PBEsol run on NiAgCu2(010) surface in P21/m, #11, d_slab = 6.6 Å finished: γ_surf = 1.61 J m-2
PBEsol run on AgGaO2 in P3m1, #156 finished: unit cell dimension a = 3.135 Å, unit-cell parameter c = 6.190 Å, ρ_calc = 6.604 g/cm^3, ⟨dNN⟩ = 1.934 Å, minimum interatomic distance = 1.755 Å
PBE run on B2 CoGa(110) surface, d_slab = 10.2 Å finished: ⟨dNN⟩ = 2.465 Å, separation of the film's two opposite outermost atomic planes = 8.571 Å, minimum interatomic distance = 2.413 Å
WC run on CdCl2 in R-3m, #166, sheet, 2L finished: calculated smallest valence-to-conduction band gap at the same k-point = 3.639 eV [expt.: bulk CdCl2 (R-3m): band gap = 6.4 eV (single crystal, near-normal-incidence reflectance)]
PBEsol run on NiZnSn2 in P-3m1, #164 finished: ΔEf = -0.19 eV atom⁻¹
PBEsol run on InGaS3(010) surface in Cc, #9, d_slab = 13.3 Å finished: γ_surf = 0.48 J m-2
LDA run on LaPtIn in P-62m, #189 finished: electronic DOS in a window of about ±0.4 eV centered on the Fermi energy = 0.673 states/eV per atom
PET-OMAD-S (machine-learned potential) run on Sc3Ta3Al2N2 in Amm2, #38 finished: V/N = 15.4 A^3/atom
rev-vdW-DF2 run on ZrSnSe3Te in P3m1, In substituting for Sn, 1 in 4 finished: electronic DOS in a window of about ±0.4 eV centered on the Fermi energy = 0.280 states/eV per atom
PBEsol run on InGaNAs(11-20) surface in R3m, #160, d_slab = 3.6 Å finished: ⟨dNN⟩ = 2.087 Å, separation of the film's two opposite outermost atomic planes = 2.975 Å, minimum interatomic distance = 1.856 Å
AM05 run on Na5ReO6 in C2/m, neutral O vacancy (site 2 of 2), 36-atom cell finished: total spin moment per cell = 2 Bohr magnetons, highest spin moment of any atom = 0.696 Bohr magnetons
PBEsol run on Nd2AlGaO6 in R-3, #148 finished: calculated bandgap energy = 0.34 eV